Simulation summary

At the HSE06 level, alpha-CsCl (space group Pm-3m) (+1.5% biaxial strain in the (001) plane) shows a computed smallest direct gap of 6.519 eV. As measured, unstrained CsCl (Pm-3m) has a band gap of 8.3 eV.
At the MACE-MPA-0 (machine-learned potential) level, Ni₃AuSn₂ (space group P3̄m1, trigonal) shows a formation energy of -0.1 eV/atom.
According to PBE, Hf2CSi (space group R-3m) (at 8 GPa) has a computed band gap of 0.0 eV.
According to PBE, ScBi2FeO6 (space group R3) (remark: doubtful) has a mean electron effective mass of 3.80 m_e.
According to r2SCAN, ScSnSe₂I (space group I4̄m2, tetragonal) has a formation energy of -1.0 eV/atom.
At the PBE+U level, Na₂VF₆ (space group P4₂/mnm, tetragonal) shows a formation energy of -3.1 eV/atom.
According to PBE, a free-standing 2D crystal of Ti₂MoS₄Se₂ (same cell size and shape as W₂MoS₄Se₂) (remark: doubtful) has a work function of 5.9 eV.
According to PET-OMAD-S (machine-learned potential), Sn₂Si₅Ge₇ (space group Imm2, orthorhombic) (Imm2 ordered phase, 29% dissimilar pairs) has a bulk modulus of 67 GPa.
According to optB88-vdW, YGaN₂ (space group R3̄m, rhombohedral) (same cell size and shape as ScGaN₂) has a computed band gap of 1.3 eV.
According to PBE, Al₆P₂As₃Sb (space group Cm, monoclinic) (-0.8% [001] uniaxial strain) (remark: without LO-TO splitting) has a highest zone-center phonon frequency of 402 cm-1.
At the SevenNet-l3i5 (machine-learned potential) level, HgCd₂O₃ (space group Cm, monoclinic) shows a lowest optical phonon at the zone centre (negative if imaginary) of 30.99 cm⁻¹.
According to PBE, Be₁₂Pt (space group I4/mmm, tetragonal) has a density of states within about 0.4 eV of the Fermi level of 0.149 states/eV per atom.
According to HSE06@PBE, Cs₃RbLi₂In₂Cl₁₂ (space group R3m, rhombohedral) has a computed smallest direct gap of 4.745 eV.
At the MACE-MPA-0 (machine-learned potential) level, GaInN₂ (space group P3m1, trigonal) shows a volume of 14 Å³/atom.
According to vdW-DF-cx, rock-salt hafnium mononitride has a density of states within about 0.2 eV of the Fermi level of 0.299 states/eV per atom, a mean Fermi velocity of 11.12 10⁵ m/s, a shear modulus (Hill average) of 159.2 GPa, a Young's modulus (Hill average) of 401.8 GPa, an elastic constant C11 of 609.0 GPa and an elastic constant C12 of 116.9 GPa. As measured, it has a shear modulus of 202 GPa (cubic), a Young's modulus of 420 GPa (ceramic, 298 K, stoichiometric, porosity unknown), a C11 of 679 GPa (295 K, neutron scattering) and a C12 of 119 GPa (rock salt).
According to PET-MAD-S 1.6 (machine-learned potential), a free-standing 2D crystal of BiSbSeTe₂ has a lowest optical phonon at the zone centre (negative if imaginary) of 37.05 cm⁻¹.
At the PBE level, boron subphosphide (B₆P) (space group R3̄m, rhombohedral) (+1% [0001] uniaxial strain) shows a lattice constant a of 5.985 Å, a lattice constant c of 11.97 Å, a density of 2.571 g/cm³, a mean distance to the nearest neighbour of 1.774 Å, a shortest distance from B to its first shell of neighbours of 1.750 Å and a longest distance from B to its first shell of neighbours of 1.916 Å. In the lab, unstrained B6P (R-3m) shows a density of 2.6 g/cm³ (crystal or theoretical maximum density). In the lab, unstrained B6P (rhombohedral, R-3m) shows a = 5.984, c = 11.85 Å.
According to rSCAN, IrCo₃Si₄ (space group R3, rhombohedral) (strained +1.5% in shear between [0001] and [11̄00]) has a computed band gap of 0.0 eV.
According to vdW-DF2, BiGaO₃ (space group P6₃/mmc, hexagonal) has a bulk modulus of 117 GPa.
According to PBEsol, Fe3N (space group P6322) (+2% biaxial strain in the (11-20) plane, other dimensions held) has a density of states within about 0.2 eV of the Fermi level of 0.836 states/eV per atom, a spin polarisation near the Fermi level of -42.39 %, a largest spin moment on one atom of 2.067 μB and a mean in-plane stress, positive in tension of 9.435 GPa. When unstrained Fe3N (P6322) is measured, the ordered moment is 2.2 μB (powder, for Fe, 4.2 K, time-of-flight neutron diffraction).
According to LDA, CdZn3S2Te2 (space group P-4m2) (-1.6% biaxial strain in the (001) plane) has a computed smallest direct gap of 0.879 eV.
At the r2SCAN level, PdNi3 (space group Cmmm) (-3.6% biaxial strain in the (100) plane) shows a net magnetic moment of 0.6 μB/atom. In the lab, unstrained Ni0.75Pd0.25 (alloy, Fm-3m) shows a saturation moment per atom of 0.59 μB.
At the PBEsol level, PbZrO3 (space group Pnma) shows a computed smallest direct gap of 2.609 eV.
According to PBE+D4, zinc-blende aluminium nitride has a static dielectric constant of 8. Measurements on AlN (F-43m) find a static permittivity of 8.07 (film, from the ellipsometric dielectric function).
At the PBEsol level, NaSbO2 (space group P4mm) (+2% biaxial strain in the (110) plane) shows a lowest optical phonon at the zone centre (negative if imaginary) of 178.1 cm⁻¹.
At the SevenNet-l3i5 (machine-learned potential) level, Y₃GaAl₄O₁₂ (space group R3, rhombohedral) shows a bulk modulus of 161 GPa.
At the SevenNet-0+D3(BJ) (machine-learned potential) level, GeSi2N4 (space group Pm) (-2% uniaxial strain along [001]) shows a volume of 11 Å³/atom.
According to LAK, CoPdNi (space group I4mm) has a net magnetic moment of 1.0 μB/atom.
According to r2SCAN+rVV10, yttrium zirconate pyrochlore has a mean electron effective mass of 0.74 m_e.
According to RPBE, simple cubic elemental antimony (at a pressure of 0.5 GPa) has a density of states at the Fermi level of 0.496 states/eV per atom and a mean Fermi velocity of 15.81 10⁵ m/s.
According to LDA, PbGe₅ (space group P2₁, monoclinic) has a formation energy of 0.2 eV/atom.
At the r2SCAN+rVV10 level, Sn₄PtSe₁₀ (space group P3̄m1, trigonal) (+3% [112̄0] uniaxial strain) shows a volume of 26 Å³/atom.